Simulation summary

formula, symmetry, system, theory, remark, result, experiment
TaMo5, Cmmm, -, PET-OMat-S (machine-learned potential), without LO-TO splitting, top optical phonon 257 cm⁻¹, -
VNb2, I4/mmm, -, LDA, -, density of states within about 0.2 eV of the Fermi level 1.589 states/eV per atom; mean Fermi velocity 3.854 10⁵ m/s, -
Sr6Ca2N4Se, R3m, -, WC, doubtful: it includes the strain energy of another functional's geometry, energy of mixing from Ca8N4Se and Sr8N4Se in the F-43m structure -2.520 meV/atom, -
Y4ZnAl, P4/mmm, -, PET-OMat-S (machine-learned potential), without LO-TO splitting, top optical phonon 224 cm⁻¹, -
K3VO4, I-42m, -, LDA, -, volume 18.6 Å³ per atom, volume 17.82 Å³/atom (diffraction)
MoSnO4, P213, -1.5% biaxial strain in the (001) plane, r²SCAN+SOC, -, "energy relative to the unstrained cell 1.253 meV/atom; mean in-plane stress, positive in tension -0.865 GPa", -
InAl3P2As2, Cmm2, -, AFQMC, -, cohesive energy 3.864 eV/atom, -
In2Ga2N3As, Pmm2, +1.2% biaxial strain in the (010) plane, HSE03, -, calculated band gap 0.00 eV, -
VCr, Pm-3m, -, mBEEF, -, energy of formation 0.05 eV per atom, -
ScInY2N4, C2/m, -, vdW-DF-cx, -, mean electron mass 0.37 electron masses, -
CaAgP, P63/mmc, -, GW (G₀W₀@r²SCAN), -, calculated band gap 0.80 eV, -
ZnIn2S2Se2, P1, -, HSE06, without LO-TO splitting, top optical phonon 319 cm⁻¹, -